How well do first-principles methods describe Li3In(BO3)2 (P21/c)?

Volume: calculated: r2SCAN 9.72 Å³/atom | lab: 9.67 Å³/atom (diffraction)